| Formula | Symmetry | Case | Method | Remark | Result | experiment |
|---|---|---|---|---|---|---|
| In2TeSe | - | sheet | DFT-PBE | - | mean distance to the nearest neighbour 2.771 Å; height between the outermost atoms 5.473 Å; lattice constant a 4.219 Å; mean distance from the In site to its 4 nearest neighbours 2.787 Å | - |
| Mn₃B | Cmcm | on the lattice of Re3B | DFT-PBEsol | - | computed band gap 0.00 eV | - |
| GeC₅ | P3m1 | -1.2% biaxial strain in the (0001) plane | DFT (LDA) | - | mean electron effective mass 0.43 electron masses | - |
| MgCd₂Se₂Te | P3m1 | - | GLLB-SC | - | mean electron effective mass 0.13 electron masses | - |
| LiHgB₂Si₂ | P3̄m1 | at 3 GPa | DFT (LDA) | - | computed band gap 0.00 eV | - |
| Sb₂SeTe₂ | - | two-dimensional crystal, +2% biaxial strain in its plane | DFT-PBE | without LO-TO splitting | highest zone-center phonon frequency 169 cm⁻¹ | - |
| Ge₂ScGaTe₅ | P3m1 | - | rev-vdW-DF2 | - | density 5.948 g/cm³; mean distance to the nearest neighbour 2.849 Å; lattice constant a 4.120 Å; lattice constant c 17.05 Å; mean distance from the Sc site to its 6 nearest neighbours 2.924 Å | - |
| IrCo₂NiSi₈ | P4/mmm | at 4 GPa | DFT (LDA) | - | density of states within about 0.4 eV of the Fermi level 0.284 states/eV per atom | - |
| TiNi | P4/nmm | +3% biaxial strain in the (001) plane | DFT-PBEsol | - | volume 13.6 Å³ per atom | unstrained TiNi (P21/m): volume = 13.69 Å³/atom (diffraction) |
| FeCoB2 | P21/m | +1.5% uniaxial strain along [001] | DFT-PBEsol | - | longest distance from Co to its first shell of neighbours 2.122 Å; mean transverse strain -0.488 % | - |
| SrPbLa₄O₈ | Amm2 | - | MACE-MPA-0 (machine-learned potential) | - | formation energy -3.06 eV per atom | - |
| BiPSe₄ | Cmcm | - | DFT-PBEsol | - | volume 28.8 Å³ per atom | - |
| Cu₂NiI₆O₁₈ | P1̄ | - | PBE+U | - | volume 19.1 Å³ per atom | - |
| Li₂O (dilithium oxide) | Pn3̄m | - | PET-OMat-S (machine-learned potential) | doubtful: the cell is unstable against strain in DFT | elastic constant C11 54.32 GPa; elastic constant C12 56.27 GPa; elastic constant C44 28.25 GPa | - |
| spinel sodium wolframate | - | at 5 GPa | PET-OMAD-S (machine-learned potential) | - | volume 12.6 Å³ per atom | Na2WO4 (Fd-3m) at ambient pressure: volume = 13.59 Å³/atom (298 K, diffraction) |
| Ge3Si3N8 | R-3m | +1.5% biaxial strain in the (0001) plane, other dimensions held | RPBE | - | mean electron effective mass 0.25 electron masses | - |
| ordered Hf₀.₅Zr₀.₅SSe | - | two-dimensional crystal | PBE0@PBE | - | computed smallest direct gap 2.348 eV | - |
| cubic strontium titanium trioxide | - | - | DFT (r2SCAN) | - | Poisson's ratio (Hill average) 0.235; longitudinal speed of sound in a polycrystal 8.358 km/s; transverse speed of sound in a polycrystal 4.916 km/s; elastic Debye temperature 708.6 K | Poisson's ratio = 0.226 (perovskite, 298 K, Hill average of single-crystal elastic constants, ultrasonic pulse), longitudinal speed of sound = 8.03 km/s (perovskite structure, polycrystal), transverse speed of sound = 4.77 km/s (perovskite, isotropic aggregate value), Debye temperature = 433 K (oxygen-deficient, n-type) |
| MnCo₈Ni | P3m1 | - | PET-OMat-S (machine-learned potential) | - | lowest optical phonon at the zone centre (negative if imaginary) 48.19 cm⁻¹ | - |
| Fe (elemental iron) | Im3̄m | -1.6% biaxial strain in the (001) plane | DFT-PBEsol | - | net magnetic moment 2.02 μB per atom | unstrained Fe (Im-3m): saturation moment per atom = 2.216 μB (near 0 K) |
| D022 TaGa₃ | - | - | DFT (LDA) | - | density of states within about 0.2 eV of the Fermi level 0.244 states/eV per atom; mean Fermi velocity 4.385 10⁵ m/s | - |
| Ru₂IrNi | Pmm2 | - | DFT-PBEsol | - | density of states within about 0.2 eV of the Fermi level 1.192 states/eV per atom; mean Fermi velocity 3.108 10⁵ m/s | - |
| Hf₂TaC₃ | I4/mmm | - | DFT-PBEsol | - | volume 11.8 Å³ per atom | - |
| FePtPdNi | Pmmm | -1.2% biaxial strain in the (010) plane | PET-OMat-S (machine-learned potential) | - | energy relative to the unstrained cell 2.818 meV/atom; mean in-plane stress, positive in tension -2.743 GPa | - |